Sb2Te3 (space group R-3m), sheet, 1 layer | HSE06 hybrid DFT | computed band gap: 1.02 eV [experimental value: bulk Sb2Te3 (R-3m): band gap = 0.3 eV (300 K)]
GePbCSn(11-20) surface (space group No. 156), film thickness 8.1 Å | DFT-LDA | computed band gap: 0.37 eV
4H-SiC | DFT (PBEsol) | computed band gap: 2.12 eV [experimental value: band gap = 3.23 eV (4H, approximate)]
ordered Sn0.25Ge0.75(11-20) surface (space group No. 160), slab thickness 12.7 Å, H-passivated | RPBE | computed band gap: 0.27 eV
RuPt4, (001) film, about 14 Å thick ({110} on the underlying cubic axes), with Au for the outermost Pt | DFT (PBE) | computed band gap: 0.00 eV
ReAg2Cl6 (space group No. 148), freestanding sheet, number of layers: 1 | DFT-LDA | computed band gap: 0.39 eV
high-temperature BaGeO3(001) surface, film thickness 19.3 Å | PBE0@PBE (remark: doubtful: the k-mesh, or the interpolation on it, may be too coarse) | computed band gap: 5.89 eV
CdHgZnS3 (space group No. 8) | HSE06@PBE | computed band gap: 1.56 eV
BiSbBr6 (space group No. 5), freestanding sheet, number of layers: 1 | HSE06+D3(BJ) | computed band gap: 3.30 eV
H2NiO2 (space group No. 164), freestanding sheet, 2-layer stack | HSE03 | computed band gap: 2.87 eV [experimental value: H2NiO2 (P-3m1): optical gap = 3.7 eV (approximate, p-type, discharged electrode material, optical absorption)]
Ta2C(001) surface (space group No. 60), film thickness 10.7 Å | RPBE | computed band gap: 0.00 eV [experimental value: bulk Ta2C (hexagonal): band gap = 0 eV (metallic, no gap)]
ilmenite-type MgTiO3 | r²SCANh | computed band gap: 4.87 eV [experimental value: band gap = 3.7 eV (298 K)]
corundum-type In2O3 | HSE06@PBE | computed band gap: 2.41 eV [experimental value: band gap = 3.0 eV (corundum type, approximate)]
WSSe (space group No. 160), freestanding sheet, number of layers: 1 | PBE+D3(BJ) | computed band gap: 1.79 eV [experimental value: WSSe (R3m): optical gap = 1.84 eV (film, 1 layer, photoluminescence band centre)]
ZnSiO3 (space group No. 12) | r2SCAN meta-GGA | computed band gap: 3.55 eV
LaCI (space group No. 12), freestanding sheet, 2-layer stack | PBE+D3(BJ) | computed band gap: 0.00 eV [experimental value: bulk LaCI (C2/m): band gap = 0 eV (a metal, no gap)]
Sc2AlN3(001) surface (space group No. 139), film thickness 13.1 Å | PW91 | computed band gap: 0.19 eV
ordered W0.5Mo0.5Ge, slab model of the (10-10) surface, about 8 Å thick, with phosphorus in place of the outermost germanium | DFT-LDA | computed band gap: 0.00 eV
ordered Cd0.5Hg0.25Zn0.25S0.5Se0.5 (space group No. 39) | PBE0 | computed band gap: 2.09 eV
HfTe2, freestanding sheet | revPBE | computed band gap: 0.00 eV
MnFeNi2(110) surface (space group No. 123), film thickness 7.4 Å | DFT-LDA | computed band gap: 0.00 eV
thortveitite (Sc2Si2O7) (space group No. 12), (110) slab, film thickness 10.3 Å | DFT (PBEsol) | computed band gap: 4.00 eV
tetragonal SiS2(110) surface (space group No. 122), film thickness 9.7 Å | DFT (PBE) | computed band gap: 2.43 eV
ZrS2 (space group No. 14) | HSE06 hybrid DFT | computed band gap: 1.50 eV [experimental value: ZrS2 (phase not stated): band gap = 1.68 eV (single crystal, 298 K, indirect, E perpendicular to c, optical transmission)]